formula; space group; case; functional; computed band gap Eg [eV]; experiment
hexagonal MoSSe; P6̄m2, No. 187; +3% uniaxial strain along [11-20]; GW (G0W0@PBE); 0.9; MoSSe (P3m1): band gap 1.96 eV (film, 1 layer, 13 K, scanning tunnelling spectroscopy)
monoclinic SnGe₂SiO₈; C2/m, No. 12; +0.5% biaxial strain in the (001) plane; HSE06@PBE; 3.7; -
orthorhombic ZnScAlO₄; Imma, No. 74; on the lattice of ZnGaAlO4; hybrid DFT (HSE06); 5.7; -
orthorhombic K₂SbNbO₆; Pmm2, No. 25; -1% biaxial strain in the (100) plane; PBE0@PBE; 3.2; -